Computed values

## Mg<sub>5</sub>CdHfO<sub>8</sub> (Immm)
DFT-PBEsol results
volume per atom: 11 Å³/atom

## NaAlSe<sub>2</sub> (C2/c)
HISS results
calculated direct gap E<sub>g</sub>,dir: 4.069 eV

## BaAu2SnS2Se2 (C2)
DFT-PBEsol results
formation energy per atom: -0.7 eV/atom

## CoN (F-43m), -3% uniaxial strain along [110]
DFT-r2SCAN results
remark: without LO-TO splitting
ω<sub>max</sub>(Γ): 654 cm^-1

## NbPt2Cu (Pmmm)
DFT (LDA) results
density of states N(E) averaged over approximately E<sub>F</sub> ± 0.2 eV: 0.543 states/eV per atom
⟨v<sub>F</sub>⟩: 5.306 10⁵ m/s

## InGa<sub>3</sub>Al<sub>2</sub>N<sub>6</sub> (P3m1)
DFT-PBEsol results
remark: doubtful
direction-averaged optical dielectric constant: 5.903
average lattice thermal conductivity at 300 K: 78.08 W m-1 K-1
lattice thermal conductivity perpendicular to the c axis at 300 K: 100.4 W m-1 K-1
c-axis κ<sub>lat</sub> at 300 K: 33.45 W m-1 K-1
κ<sub>l</sub>,avg (300 K, no isotope scattering): 81.97 W m-1 K-1
static refractive index n(0) averaged over directions: 2.430

## RhNiCu (P3m1)
DFT (LDA) results
net spin moment: 0.3 μ_B/atom

## PrAlSe<sub>2</sub> (Pm), on the lattice of PrGaSe2
PBEsol+SOC results
maximum site-projected spin moment: 1.905 μ_B
maximum on-site orbital magnetic moment (absolute value): 1.711 μ_B

## Ta<sub>3</sub>B<sub>2</sub> (P4/mbm)
PET-OMAD-S (machine-learned potential) results
second-order elastic constant C<sub>44</sub>: 179.7 GPa
ν<sub>VRH</sub>: 0.228
isotropic aggregate V<sub>P</sub>: 5.552 km/s
polycrystalline transverse sound velocity: 3.296 km/s
Debye characteristic temperature from elastic data: 469.6 K

## KRb₂ScCl₆ (R3̄)
DFT-HSE06 results
mass density: 2.420 g cm⁻³
average nearest-neighbour interatomic distance: 2.722 Å
lattice constant a: 7.822 Å
lattice parameter c: 18.18 Å
mean separation ⟨d⟩ between potassium and its 6 closest neighbors: 3.082 Å
mean separation ⟨d⟩ between rubidium and its 6 closest neighbors: 3.426 Å

## SnBr<sub>2</sub> (C2/m)
rVV10 results
calculated E<sub>g</sub>: 1.7 eV
experimental value: SnBr2 (Pnma): band gap 3.4 eV (powder, 300 K, diffuse reflectance)

## Zr<sub>2</sub>PdSb<sub>3</sub> (P-4m2), +1.5% biaxial strain in the (001) plane
PET-OMat-S (machine-learned potential) results
remark: without LO-TO splitting
ω<sub>max</sub>(Γ): 182 cm^-1

## Na<sub>2</sub>PbCdCl<sub>6</sub> (R3), +1.5% uniaxial strain along [1-100]
HSE12 results
calculated E<sub>g</sub>: 4.9 eV

## Al<sub>3</sub>As<sub>2</sub>Sb (P31m), on the lattice of Ga3As2Sb
r2SCAN0 results
calculated direct gap E<sub>g</sub>,dir: 2.573 eV

## MgScSi<sub>2</sub> (P4/mmm)
DFT-PBEsol results
volume per atom: 17 Å³/atom

## TiNbGe (I4/mmm)
DFT-r2SCAN results
lowest zone-center optical phonon frequency (negative if imaginary): 117.7 cm^-1